First-principles data

Task: estimate the DFT (PBEsol) result for ordered Zr₀.₇₅Hf₀.₂₅O₂ in Pmm2 ([100]–[010] shear strain: +4.5%) (remark: without LO-TO splitting).
Answer: highest Γ-point phonon frequency 687 cm^-1

Q: What does PET-OMat-S+D3(BJ) (machine-learned potential) give for C₁₀H₁₆N₄O₄ in P2₁/c (at 3 GPa) (remark: without LO-TO splitting)?
A: The highest Γ-point phonon frequency is 3165 cm^-1.

Q: What does r2SCAN meta-GGA give for Cr₂Fe₂PtNi₃ in I4mm (remark: doubtful: it relaxed to a cell whose proportions differ from the given one's by over 8%; without LO-TO splitting)?
A: The highest Γ-point phonon frequency is 293 cm^-1.

Task: estimate the SevenNet-0 (machine-learned potential) result for cubic barium silicide ((001)-plane biaxial strain: +1.5%, cell clamped out of plane) (remark: without LO-TO splitting).
Answer: highest Γ-point phonon frequency 247 cm^-1
In experiments on BaSi2 (orthorhombic, Pnma), the highest zone-centre phonon is 486 cm⁻¹ (film, Raman microscopy).

Q: What does PET-MAD-S 1.6+D3(BJ) (machine-learned potential) give for MgBi₂Te₄ in R-3m (remark: without LO-TO splitting)?
A: The highest Γ-point phonon frequency is 215 cm^-1.

Q: What does DFT (PBEsol) give for SrMg₂As₂O₈ in P-3 (remark: without LO-TO splitting)?
A: The highest Γ-point phonon frequency is 993 cm^-1.

Q: What does DFT (PBEsol) give for UCdO₄ in R-3m (biaxial ε∥ = +1.5%, (0001) plane) (remark: without LO-TO splitting)?
A: The highest Γ-point phonon frequency is 651 cm^-1.

Task: estimate the PET-OMat-S (machine-learned potential) result for γ-TiAl in P4/mmm (remark: without LO-TO splitting).
Answer: highest Γ-point phonon frequency 291 cm^-1